Computed values

| Formula | Space group | System | Functional | Average volume per atom [Å3/atom] | measured |
|---|---|---|---|---|---|
| cubic aluminum antimonide (AlSb) | No. 216 | - | r2SCAN meta-GGA | 29.4 | volume 28.86 Å³/atom (diffraction) |
| trigonal Sn6CuAu2Pd3 | No. 164 | - | DFT (PBE) | 21.4 | - |
| Fe2GeS2Se | Pc | -1.6% uniaxial strain along [001] | DFT (PBEsol) | 13.9 | - |
| WSnSe4 | P-6m2 | +2.4% biaxial strain in the (0001) plane | DFT-LDA | 22.1 | - |
| rock salt scandium nitride | No. 225 | biaxial ε∥ = -2%, (001) plane | DFT (PBEsol) | 10.8 | unstrained ScN (Fm-3m): volume 11.46 Å³/atom (diffraction) |
| rhombohedral Al2ScLaO6 | No. 155 | - | LAK | 10.5 | - |
| rock salt hafnium nitride | No. 225 | - | DFT (PBEsol) | 11.3 | volume 11.53 Å³/atom (diffraction) |
| gamma-aluminum hydride | - | - | DFT (PBEsol) | 9.6 | volume 9.52 Å³/atom (293 K, diffraction) |
| fcc gold | - | - | r2SCAN meta-GGA | 17.6 | volume 16.88 Å³/atom (293 K, diffraction) |
| hexagonal ZnCr4SiC2 | No. 187 | - | PET-OMAD-S (machine-learned potential) | 10.5 | - |
| Sc3InN4 | Cmmm | -2.4% biaxial strain in the (001) plane | PET-OMat-S (machine-learned potential) | 11.5 | - |
| orthorhombic ZrTiGe | No. 63 | - | MACE-MPA-0 (machine-learned potential) | 18.3 | - |
| InGaN2 | R3m | +1.5% biaxial strain in the (0001) plane | DFT (PBEsol) | 13.7 | - |
| orthorhombic ordered Zr0.8Hf0.2O2 | No. 71 | - | PET-OMAD-S (machine-learned potential) | 10.8 | - |
| rhombohedral InAgCl2 | No. 166 | - | DFT (PBEsol) | 24.5 | - |
| orthorhombic AlGaAsSb | No. 25 | biaxial ε∥ = -1%, (001) plane | SevenNet-0+D3(BJ) (machine-learned potential) | 25.4 | - |
| In4As3P | P-43m | +0.75% uniaxial strain along [001] | DFT (PBE) | 28.7 | - |
| orthorhombic MnPdPtCo | No. 47 | [010] axis strained uniaxially by -1.6% | DFT (PBE) | 13.9 | - |
| In2GaP3 | P3m1 | - | DFT (PBEsol) | 23.6 | - |
| CrTiTaN3 | P-3m1 | - | DFT (PBEsol) | 9.5 | - |
| tetragonal HfPbO2S | No. 123 | P = 15 GPa | PET-OMAD-S (machine-learned potential) | 15.4 | - |
| cubic BiTiBaNaO6 | No. 216 | P = 6 GPa | DFT-LDA | 12.4 | - |
| Sc2Sn2O7 | Fd-3m | - | rigid-ion Morse (force field) | 12.2 | - |
| AsNbSe4 | Cmmm | - | DFT (PBE) | 25.2 | - |